An antimony atom occupying a lead lattice site (next to 4 S and 2 Te) in monoclinic Pb6S3SeTe2 (P2/m, No. 10) (1 in every 12 substituted) was studied in DFT (PBE), where its substitution energy equals 1.28 eV. Within SevenNet-l3i5 (machine-learned potential), the (11-20) trigonal HfNbCN surface (P3m1, No. 156) (film thickness 9.3 Å) is found to have a surface energy of 2.42 J/m². defect chalcopyrite CdAl2Te4 (I-4, No. 82) was studied in DFT (PBEsol), where its formation energy equals -0.40 eV per atom. A lead atom occupying an aluminum lattice site (site 1 of 4) in orthorhombic Ti3Al5 (Pmmm, No. 47) (1 in every 20 substituted) was studied in DFT (PBE), where its density of states within about 0.4 eV of the Fermi level equals 0.583 states/eV per atom. Within DFT (PBEsol), the (100) surface of rammelsbergite (NiAs2) (Pnnm) (7.0 Å film) (remark: doubtful: it includes the strain energy of another functional's geometry) is found to have a surface energy of 1.51 J/m². A (111) thin film of Ir2P (roughly 10 angstroms thick) was studied in DFT (PBE), where its lattice constant a equals 3.951 Å, its mean distance to the nearest neighbour equals 2.394 Å and its height between the outermost atoms equals 7.856 Å. The (001) surface of MgO (Fm-3m) (4.2 Å film) was studied in DFT (PBE) (remark: doubtful: it includes the strain energy of another functional's geometry), where its surface energy equals 0.83 J/m². As measured, it has a surface energy of 1.2 J/m² ((001) face, extrapolated to 0 K, cleavage or contact angle). cubic SnSe2 (Fd-3m, No. 227) was studied in r2SCAN meta-GGA (remark: doubtful: it includes the strain energy of another functional's geometry), where its formation energy equals -0.43 eV per atom. Experiment gives SnSe2 (P-3m1) a formation enthalpy of -120 kJ/mol, or -0.43 eV/atom (298 K, thermochemical tables). An antimony atom occupying a germanium lattice site in rhombohedral ordered Sn0.5Ge0.25Si0.25 (R3m, No. 160) (25% Sb doping) was studied in r2SCAN meta-GGA, where its lattice constant a equals 4.373 Å, its lattice constant c equals 21.18 Å, its mean distance from the doped site to its 4 nearest neighbours equals 2.777 Å and its change in volume per atom equals 4.002 %. Within PBE+D3(BJ), a 2D slab of trigonal MoSSe (P-3m1, No. 164) (5-layer slab) is found to have a cleavage energy of 0.56 J/m². Within PBE0@PBE, a neutral H vacancy in NaOH (Pbcm) (24-atom cell) is found to have a theoretical gap between filled and empty levels of 3.119 eV, a net spin moment of the cell of 1 μB and a largest spin moment on one atom of 0.461 μB. hexagonal InCu2Sb (P-6m2, No. 187) was studied in AM05, where its lowest optical phonon at the zone centre (negative if imaginary) equals 112.6 cm⁻¹.